DFT results

The (102) facet of Hg₃BeSe₄ [I4̄2m] was studied in r2SCAN, where its γ_surf equals 0.24 J/m^2. anti-bixbyite Mg₃N₂ was studied in HSE06+D3, where its theoretical VBM–CBM gap equals 3.00 eV. Experiment gives it a band gap of 2.8 eV (anti-bixbyite). Within PBEsol, with the gap widened to HSE06's, SrCa4O5 [I4/m] (carriers: electrons) is found to have an ε∞ (scissor-corrected to the HSE06 gap) of 3.4 and a static dielectric constant with the band gap corrected to the HSE06 value of 19.7. Zn₃BeS₄ [I4̄2m] was studied in r2SCAN, where its electronic contribution to the dielectric constant equals 5.33, its wavenumber of the lowest optical phonon at the Γ point equals 105 1/cm, its highest zone-centre vibrational frequency including the LO shift equals 548 1/cm and its average frequency of the IR-active modes equals 276 1/cm. Hf2ZrC2 [R-3m] was studied in the Boltzmann equation for a metal (on r2SCAN's electron-phonon coupling, with PBEsol's spin-orbit correction), where its r2SCAN electron mean free path at 300 K, including any spin-orbit correction equals 7.3 nm, its phonon contribution to the electrical resistivity at 300 K at the r2SCAN level, with any spin-orbit coupling (SOC) correction included equals 27.62 uOhm cm, its 300 K resistivity of 8-nm-wide square nanowires from r2SCAN, corrected for spin-orbit interaction where applicable equals 41.7 uOhm cm, its Drude transport lifetime τtr at T = 300 K equals 14.1 fs, its resistivity along the most resistive direction divided by that along the least resistive (r²SCAN, any spin-orbit correction included) equals 1.47 and its electrical resistivity due to phonon scattering at 300 K in the direction of highest conductivity (r²SCAN plus any spin-orbit coupling correction) equals 24.69 uOhm cm. Within HSE06, BaSe₃ [P4̄2₁m] is found to have a cell volume per atom of 28.9 Å³/atom. Measurements on BaSe3 (P-421m) find a volume of 28.15 Å³/atom (diffraction). perovskite Ti₃AlN was studied in r2SCAN, where its volumetric mass density equals 4.41 g/cm^3, its decomposition energy (negative if stable) equals 54 meV/atom, its cohesive energy (E_coh) equals 5.51 eV per atom and its total DOS at the Fermi energy equals 0.78 per eV per atom. The (102) surface of KBrF4 [I4/mcm] was studied in r2SCAN+rVV10, where its γ_surf equals 0.32 J/m^2. Within r2SCAN+U, BaCr₃(P₂O₇)₂ [P2₁/c] is found to have a volumetric mass density of 3.75 g/cm^3 and a decomposition energy (negative if stable) of 40 meV/atom. Within r2SCAN, the (013) facet of NbAl₂ [Pnma] is found to have a γ_surf of 1.69 J/m^2. The (001) facet of PaSc₂Fe [Cmcm] (spin-unpolarized) was studied in r2SCAN, where its γ_surf equals 1.33 J/m^2. YTiSbO6 [P312] was studied in r2SCANh (remark: without LO-TO splitting), where its maximum zone-center phonon frequency (no LO-TO splitting) equals 705 1/cm. MgAl₂O₄ spinel was studied in r2SCAN+rVV10, where its cell volume per atom equals 9.4 Å³/atom. When it is measured, the volume is 9.45 Å³/atom (diffraction). Within r2SCAN, Ba₃Gd₂O₅(O₂) [C2/m] is found to have a volumetric mass density of 6.30 g/cm^3, a decomposition energy (negative if stable) of 51 meV/atom and a cohesive energy (E_coh) of 5.80 eV per atom. ZnAl₄As₄Se [R3m] was studied in HSE06, where its a-axis lattice thermal conductivity at 300 K (BTE, HSE06) equals 27.13 W m-1 K-1, its κ_lat along the b axis at 300 K from the phonon Boltzmann equation in HSE06 equals 27.13 W m-1 K-1, its HSE06 κph(300 K) along the crystallographic c axis from the Peierls–Boltzmann equation equals 14.73 W m-1 K-1, its cutoff MFP giving half of the total lattice thermal conductivity at 300 K by the BTE with the HSE06 hybrid functional equals 114.3 nm, its orientation-averaged phonon thermal conductivity at 300 K excluding phonon-isotope scattering (BTE with the HSE06 hybrid functional) equals 23.43 W m-1 K-1 and its four-phonon scattering rate normalized to the total rate for heat-carrying phonons at 300 K (BTE at the HSE06 level) equals 12.0 %. 1T-PdTe₂ was studied in r2SCAN, where its √⟨v_F²⟩ equals 7.92 10⁵ m/s, its plasma frequency ωp along a equals 5.87 eV, its ħω_p,b equals 5.87 eV and its plasma frequency ωp along c equals 5.38 eV.